Computed values

## Ca2V2O7 (calcium pyrovanadate) (C2/m)
r2SCAN+U results
calculated density: 3.02 g/cm³
ΔE vs. competing phases: -47 meV atom⁻¹

## CsW2(NO2)F14 (Pa-3)
r2SCAN+rVV10 results
net spin moment: 0.0 μ_B/atom

## AlB2 (aluminium diboride) (P6/mmm)
r2SCAN results
logarithmic moment ω_log of the Eliashberg spectral function at the r2SCAN level: 47.2 meV
London magnetic penetration depth of the defect-free crystal from r2SCAN: 26 nm
clean-limit coherence length (r2SCAN): 520 nm
relative width of the superconducting gap distribution on the Fermi surface (r2SCAN functional): 99 %
r2SCAN-calculated λ × mean-squared phonon energy: 1621 meV²

## SrCaOs6Pt2Sb24 (R-3)
r2SCAN results
calculated density: 9.20 g/cm³
ΔE vs. competing phases: 0 meV atom⁻¹
atomization energy per atom: 4.00 eV per atom

## AlSb (aluminium antimonide) (Pbam)
r2SCAN+rVV10 results
net spin moment: 0.0 μ_B/atom

## tetragonal lithium metaborate
an optimally tuned hybrid (PBE-based) results
offset of the lowest direct gap above the band gap, calculated with the optimally tuned hybrid: 0.05 eV
short-range HFX fraction αSR (tuned): 35.9 %
spread of the WF selected for tuning: 1.95 Å²

## Co2Pd3O9 (P-1)
r2SCAN results
net spin moment: 0.0 μ_B/atom

## TaS2 (tantalum disulphide) (R3m)
r2SCAN results
transport spin polarisation Pt (negative for minority spin): 0.00 %
ħω_p (minimum over directions): 0.63 eV
maximum directional plasma frequency ωp,max: 4.66 eV
resistivity–MFP product: 16.1 10⁻¹⁶ Ω m²
ρ0λ along the optimal transport axis: 10.8 10⁻¹⁶ Ω m²
highest ρλ among the transport axes: 514.2 10⁻¹⁶ Ω m²

## BaScHfSbSe6 (Pc)
HSEsol results
optical dielectric constant: 8.89
minimum optical phonon frequency at q = 0: 35 1/cm
top of the phonon spectrum at Γ with the LO–TO correction applied: 279 1/cm

## HoYRu2B4 (Amm2)
isotropic Eliashberg theory in r2SCAN results
superconducting critical temperature Tc (isotropic Migdal–Eliashberg, r2SCAN): 11.4 K

## Ca3InN (Pm-3m)
r2SCAN results
electron-phonon resistivity at 300 K: 28 μΩ-cm

## ThS2 (thorium disulphide) (P63/mmc)
r2SCAN+D4 results
calculated density: 5.74 g/cm³
ΔE vs. competing phases: 488 meV atom⁻¹
experiment: ThS2 (Pnma): density = 7.3 g/cm³ (pycnometry)

## Al3AsS3 (Cm)
r2SCAN results
net spin moment: 0.0 μ_B/atom

## ZrRuSi (P-62m)
r2SCAN results
average volume per atom: 16 A^3/atom
experiment: volume = 15.78 Å³/atom (diffraction)

## rhombohedral perovskite lanthanum orthochromite
r2SCAN+U results
remark: without scattering by spins
r2SCAN+U phonon thermal conductivity in the a direction at 600 K from Boltzmann transport theory: 1.96 W/(m·K)
lattice contribution to the thermal conductivity along b at 600 K (Peierls–Boltzmann equation, r2SCAN with a Hubbard U correction): 1.96 W/(m·K)
c-axis lattice thermal conductivity at 600 K from the Boltzmann transport equation with r2SCAN+U: 2.49 W/(m·K)
largest principal value of the r2SCAN+U BTE lattice thermal conductivity tensor at 600 K: 2.49 W/(m·K)
orientation-averaged κph at 600 K with all elements monoisotopic (Boltzmann transport, r2SCAN with a Hubbard U correction): 2.14 W/(m·K)

## NaAsSeS (Pm)
r2SCAN+rVV10 results
calculated density: 3.70 g/cm³
ΔE vs. competing phases: 9 meV atom⁻¹
atomization energy per atom: 3.18 eV per atom

## TiNb2 (P-3m1), spin-orbit: if heavy
r2SCAN results
r2SCAN logarithmically averaged phonon energy ħω_log, with the spin-orbit coupling correction if any: 14.7 meV
defect-free London length λL calculated with r2SCAN, including the spin-orbit correction if any: 58 nm
coherence length ξ of the defect-free superconductor from r2SCAN, with any correction for spin-orbit interaction: 10 nm
relative width of the superconducting gap distribution on the Fermi surface in r2SCAN, with any spin-orbit coupling correction: 17 %
product λ⟨ω²⟩ of EPC constant and mean square phonon frequency in r2SCAN, with any SOC correction: 408 meV²

## K3Bi2InS6 (C2/m)
r2SCAN+rVV10 results
calculated density: 4.52 g/cm³
ΔE vs. competing phases: 12 meV atom⁻¹
atomization energy per atom: 3.42 eV per atom

## BiTe2 (C2/m), spin polarization neglected
r2SCAN+rVV10 results
formation energy from the elements: -0.2 eV per atom

## VFe9Co2Si4 (Cmmm)
r2SCAN, under hydrostatic pressure results
B (hydrostatic compression): 180 GPa

## MgAl3SiP5 (C2221), (510) facet
r2SCAN+rVV10 results
surface energy γ: 1.1 J m-2

## NiS (nickel sulphide) (P213), (100) facet, spin polarization neglected
PBEsol results
surface energy γ: 0.5 J m-2

## Pb2NiTeO6 (R3), temperature: 300
Boltzmann equation in PET-OMat, on a structure that the potential relaxed and DFT didn't results
avg. phonon linewidth/frequency (300 K, BTE, ML potential): 9.55 %

## CuInTe2 (I-42d)
HSE06+D3 results
formation energy from the elements: -0.3 eV per atom
experiment: formation enthalpy = -107.1 kJ/mol